Crystal & Symmetry & Case & measured & Functional & Remark & Result \\
\hline
MoO2 & - & sheet & - & GGA-PBEsol & - & E$_f$ -2.0 eV/atom \\
GaAl$_3$As$_4$ & Amm2, no. 38 & (100) plane strained biaxially by +2.4% & - & GGA-PBEsol & - & distance from arsenic to the furthest atom in its first coordination sphere 2.504 Å; out-of-plane strain normal to (100) -1.310 % \\
CdHf$_3$O$_4$H$_6$ & Fm$\bar{3}$m, no. 225 & at 12 GPa & - & DFT-LDA & - & theoretical E$_g$^dir 2.029 eV \\
B2NP & P3m1 & - & - & GGA-PBEsol & - & cell volume per atom 9 Å³/atom \\
Sr$_3$ZrTi$_2$O$_9$ & P$\bar{3}$m1, no. 164 & - & - & DFT-LDA & - & cell volume per atom 12 Å³/atom \\
Sr2SnPbO6 & Pmm2 & - & - & SevenNet-0 (machine-learned potential) & - & cell volume per atom 15 Å³/atom \\
B2 MnZn & Pm$\bar{3}$m, no. 221 & - & Mn0.50Zn0.50 (alloy, β1, CsCl type, Pm-3m): ordered moment 3.4 μB (for Mn, canted, total Mn moment, neutron diffraction) & rSCAN & - & density of states N(E) averaged over approximately E$_F$ ± 0.4 eV 0.355 states/eV per atom; maximum site-projected spin moment 3.942 Bohr magnetons \\
lithium gallium oxide & Pna2$_1$, no. 33 & - & volume 10.75 Å³/atom (diffraction) & DFT-LDA & - & cell volume per atom 10 Å³/atom \\
Ca$_2$MgPbGe$_2$ & P$\bar{4}$m2, no. 115 & P$\bar{4}$m2 configuration, 33% heteroatomic pairs & - & MACE-MPA-0 (machine-learned potential) & - & total energy minus that of the P$\bar{4}$m2 configuration in which 100% of pairs are unlike 124.4 meV atom⁻¹ \\
SnSiO$_4$ & Cmmm, no. 65 & uniaxial strain ε = -0.5% along [001] & - & GGA-PBE & - & distance from oxygen to the furthest atom in its first coordination sphere 2.297 Å; average strain perpendicular to the loading direction 0.157 % \\
AlB2-type YB2 & P6/mmm & - & volume 12.12 Å³/atom (diffraction) & r2SCAN meta-GGA & - & cell volume per atom 12 Å³/atom \\
Sr$_2$ZrTiO$_6$ & P4/mmm, no. 123 & - & - & r2SCAN meta-GGA & - & cell volume per atom 13 Å³/atom \\
BST50 & Pmm2, no. 25 & - & - & GGA-PBE & doubtful & hole eff. mass (directional harmonic avg.) 1.191 m0 \\
Be$_3$SbBi & Pmm2, no. 25 & - & - & PET-OMat-S (machine-learned potential) & - & E$_f$ 0.4 eV/atom \\
tetragonal BiOI & P4/nmm & +0.8% biaxial strain in the (001) plane & unstrained BiOI (matlockite, P4/nmm): band gap 1.7 eV (indirect, approximate value) & WC & - & theoretical E$_g$ 1.4 eV \\
Ga$_2$Al$_2$N$_3$P & Pm, no. 6 & - & - & GGA-PBEsol & - & ρ$_{calc}$ 4.313 g/cm³; average nearest-neighbor distance 1.984 Å; cell parameter a 5.396 Å; unit-cell parameter b 3.302 Å; c-axis lattice parameter 5.756 Å; conventional-cell β 90.46 ° \\